First-principles data

| formula | symmetry | system | functional | result | experimental value |
|---|---|---|---|---|---|
| Os/Ru(0001) (ε = −2%, T = 50 °C, p = 5 Pa) | - | - | VASP (RPBE) | min. ΔE_ex with the 2nd layer -0.16 eV; E_act for O + H 1.48 eV; E_a(OH + H) 0.86 eV; log10 of the time to clean the surface in seconds 11.1 | - |
| Mn(OH)2·2H2O | C2/m | - | r²SCAN+rVV10 | formation energy -1.05 eV per atom | - |
| Ca2DySi3 | Cmcm | - | DFT (r2SCAN) | V/N 22.8 Å³/atom | - |
| PaIr3 | Pm-3m | (111) surface | DFT (PBE) | surface energy σ 2.13 J/m^2 | - |
| marcasite FeTe2 | Pnnm | - | r²SCAN+rVV10 | calculated band gap 0.41 eV | band gap 0.92 eV (marcasite, polycrystal, thermal gap, from data above 600 K) |
| Be-doped CuGaSe2 (10^15 cm⁻³) grown at 350 °C with an anion share of 1 and a Cu share of 0.5 | - | - | VASP (PBEsol) | acceptor ionisation energy 0.0408 eV; base-10 logarithm of the compensating charge per cubic centimeter 18.52; dopant supersaturation -0.610 eV | - |
| tetragonal intermetallic BaTiRh | P4/nmm | - | DFT (r2SCAN) | theoretical density 5.28 g cm⁻³; cohesive energy E_c 4.47 eV per atom; electronic density of states at the Fermi level N(E_F) 0.812 per eV per atom | - |
| TlNb6S8 | P-3 | - | DFT (r2SCAN) | magnetic moment per atom 0.00 μB/atom | - |
| ZrGeSb | Pnma | - | DFT (PBEsol) | V/N 20.7 Å³/atom | - |
| ZrO2: monoclinic ZrO2 with 1 N, 1 Ti and 1 H added, and 1 Zr removed, in charge state −2, structure c2516b | - | - | Our DFT code (PBEsol) | ΔE vs. initial structure -2.70 eV | - |
| PrFe2P2 | I4/mmm | no spin | DFT (r2SCAN) | formation energy -0.84 eV per atom | - |
| orthorhombic LaThTe6 (lanthanum thorium telluride) | Amm2 | - | vdW-DF3-opt2 | formation energy -1.05 eV per atom | - |
| Ru: the Ru(0001) surface with 4 N added, structure 0aeb0f | - | - | Our DFT code (PBEsol) | ΔE vs. initial structure -0.89 eV | - |
| Ca2Fe12P7 | P-6 | - | DFT (r2SCAN) | formation energy -0.48 eV per atom | - |
| orthorhombic SrAl2Se4 (strontium aluminum selenide) | Cccm | - | an estimate of Ce³⁺'s light (PBEsol ΔSCF and a learned potential's force constants) | estimated Ce³⁺ Stokes shift 0.16 eV; est. emission FWHM per band (Ce³⁺ doublet, 300 K) 155 meV | - |
| RbPd2P2 | I4/mmm | (001) surface, another cut | DFT (PBE) | surface energy σ 0.46 J/m^2 | - |